{"compound": "orthorhombic SrCO3", "space_group": "Ama2", "method": "DFT (LDA)", "mean atomic volume [Å3/atom]": 12.9, "experiment": "SrCO3 (Pnma): volume = 12.95 Å³/atom (diffraction)"}
{"compound": "antiperovskite La3InC", "method": "DFT-r2SCAN", "lattice constant a [angstrom]": 5.255, "crystallographic density D_x [g/cm³]": 6.221, "average nearest-neighbour interatomic distance [angstrom]": 2.845, "average distance d_avg from In to the 12 nearest atoms [angstrom]": 3.716, "experiment": "a = 5.197 Å"}
{"compound": "tetragonal MgGa2PbN4", "space_group": "I-42m", "method": "DFT (LDA)", "harmonic mean of the directional hole effective masses [m₀]": 0.288}
{"compound": "trigonal TaV2Pd9", "space_group": "P-3m1", "method": "PBEsol+DMFT", "maximum long-time d-shell magnetic moment in the paramagnetic phase [μB]": 2.268, "max. instantaneous d moment [μB]": 2.729}
{"compound": "triclinic Tl2SeSO5", "space_group": "P1", "system": "at the lattice parameters of Cs2SeSO5", "method": "MACE-MPA-0 (machine-learned potential)", "wavenumber of the lowest-lying optical phonon at the Brillouin zone centre (negative if imaginary) [cm⁻¹]": 19.54}
{"compound": "rhombohedral WTe2", "space_group": "R3m", "system": "+3% biaxial strain in (0001), no Poisson relaxation", "method": "DFT-HSE06", "calculated E_g (direct) [eV]": 1.127}
{"compound": "orthorhombic Mn2Co3Al", "space_group": "Cmmm", "method": "BEEF-vdW", "density of electronic states g(E) within roughly 0.2 eV on either side of the Fermi level [states/eV per atom]": 0.499, "spin polarization near E_F [%]": 74.18, "largest local magnetic moment (spin contribution) [μB]": 2.784}
{"compound": "trigonal BaV2PdO8", "space_group": "P-3", "method": "DFT-r2SCAN", "lattice constant a [angstrom]": 5.148, "lattice parameter c [angstrom]": 7.415, "crystallographic density D_x [g/cm³]": 4.622, "average nearest-neighbour interatomic distance [angstrom]": 1.826}
{"compound": "tetragonal V4Fe5CoAl2", "space_group": "I4/mmm", "method": "AM05", "magnetic moment [Bohr magnetons per atom]": 0.22}
{"compound": "Nb2GaC MAX phase", "system": "biaxially strained by +1.5% in the (0001) plane", "method": "mBEEF", "density of electronic states g(E) within roughly 0.2 eV on either side of the Fermi level [states/eV per atom]": 0.434, "ΔE vs. the undeformed cell [meV atom⁻¹]": 6.490, "⟨σ_∥⟩ (tension positive) [GPa]": 4.748}
{"compound": "tetragonal IrPt5", "space_group": "P4/mmm", "method": "DFT-PBEsol", "mean atomic volume [Å3/atom]": 14.9}
{"compound": "monoclinic SrMg2Zr3N6", "space_group": "C2/m", "method": "mTASK", "harmonic mean of the directional hole effective masses [m₀]": 0.442}
{"compound": "MgZnO2", "space_group": "P63mc", "system": "at 6 GPa", "method": "DFT-r2SCAN", "volume change [%]": -3.847}
{"compound": "tetragonal Fr2CsH3", "space_group": "I4/mmm", "method": "r2SCAN+D3(BJ)-ATM", "E_f [eV per atom]": -0.25}
{"compound": "scheelite-type ScVO4", "space_group": "I41/a", "system": "-1.5% biaxial strain in the (001) plane", "method": "SG4", "mean atomic volume [Å3/atom]": 10.2, "experiment": "unstrained ScVO4 (I41/amd): volume = 11.72 Å³/atom (diffraction)"}
{"compound": "rhombohedral Ga3AlBSb5", "space_group": "R3m", "method": "DFT-r2SCAN", "mean atomic volume [Å3/atom]": 26.8}
{"compound": "orthorhombic CdMg2Se3", "space_group": "Immm", "method": "SG4", "remark": "doubtful", "one-third of the trace of the high-frequency dielectric tensor": 8.280, "static refractive index n(0) averaged over directions": 2.877}
{"compound": "Zn2ScNO2", "space_group": "Cmc21", "method": "DFT-HSE06", "wavenumber of the lowest-lying optical phonon at the Brillouin zone centre (negative if imaginary) [cm⁻¹]": 124.2}
{"compound": "trigonal ZnSiN2", "space_group": "P3m1", "system": "at 9 GPa", "method": "PET-MAD-S 1.6 (machine-learned potential)", "mean atomic volume [Å3/atom]": 10.0}
{"compound": "trigonal AgZn2", "space_group": "P-3m1", "system": "at the lattice parameters of PtZn2", "method": "DFT-PBEsol", "remark": "without LO-TO splitting", "ω_max(Γ) [cm⁻¹]": 220}
{"compound": "tetragonal Ga8NP7", "space_group": "P-4m2", "method": "GW (G₀W₀@r2SCAN)", "calculated band gap [eV]": 1.46}
{"compound": "hexagonal SrZnSn", "space_group": "P6_3/mmc", "method": "DFT-PBEsol", "Debye temperature (elastic) [K]": 260.3}
{"compound": "Ag2CdSnS4", "space_group": "Pm", "method": "HISS", "calculated band gap [eV]": 1.02}
{"compound": "rhombohedral Hf2Ti3Pt", "space_group": "R-3m", "method": "DFT-r2SCAN", "density of electronic states g(E) within roughly 0.2 eV on either side of the Fermi level [states/eV per atom]": 1.235}
{"compound": "triclinic AgAuAlAsS4", "space_group": "P1", "method": "DFT-PBEsol", "remark": "doubtful: the cell and its end members may not have kept one structure", "ΔE_mix vs. P1 Ag2AlAsS4 and P1 Au2AlAsS4 [meV atom⁻¹]": 0.469}
{"compound": "orthorhombic ordered Cd0.75Zn0.25Te", "space_group": "Amm2", "system": "uniaxially strained by -1.5% along [100]", "method": "DFT-HSE06", "lattice constant a [angstrom]": 4.492, "lattice parameter b [angstrom]": 9.139, "lattice parameter c [angstrom]": 13.06, "crystallographic density D_x [g/cm³]": 5.657, "average nearest-neighbour interatomic distance [angstrom]": 2.752, "shortest Te nearest-neighbour distance [angstrom]": 2.692}
{"compound": "Li2ZnPbO4", "space_group": "I-42m", "method": "DFT-r2SCAN", "lattice thermal conductivity at 300 K, averaged over x, y and z [W m⁻¹ K⁻¹]": 11.46, "κ_lat ⊥ c at 300 K [W m⁻¹ K⁻¹]": 14.14, "c-axis lattice thermal conductivity at 300 K [W m⁻¹ K⁻¹]": 6.090, "mean κ_lat of the monoisotopic crystal at T = 300 K [W m⁻¹ K⁻¹]": 11.64}
{"compound": "monoclinic PNO", "space_group": "Cc", "method": "DFT-r2SCAN", "lattice constant a [angstrom]": 6.548, "lattice parameter b [angstrom]": 6.565, "lattice parameter c [angstrom]": 4.611, "crystallographic density D_x [g/cm³]": 2.699, "average nearest-neighbour interatomic distance [angstrom]": 1.567, "β (conventional cell) [°]": 130.8}
{"compound": "orthorhombic Ti6CuRu2Zn3", "space_group": "Cmmm", "method": "PET-OMat-S (machine-learned potential)", "mean atomic volume [Å3/atom]": 15.1}
{"compound": "anatase-type TaNO", "system": "biaxially strained by -0.75% in the (001) plane", "method": "B3LYP", "calculated E_g (direct) [eV]": 3.028, "experiment": "unstrained TaNO (C2/m): smallest direct gap = 2.59 eV (powder, optical)"}
{"compound": "tetragonal GaAl2N2Sb", "space_group": "I-4m2", "method": "revTPSS", "density of electronic states g(E) within roughly 0.2 eV on either side of the Fermi level [states/eV per atom]": 0.460}
{"compound": "trigonal Cd2HgSSe2", "space_group": "P3m1", "method": "HLE17", "harmonic mean of the directional hole effective masses [m₀]": 0.264}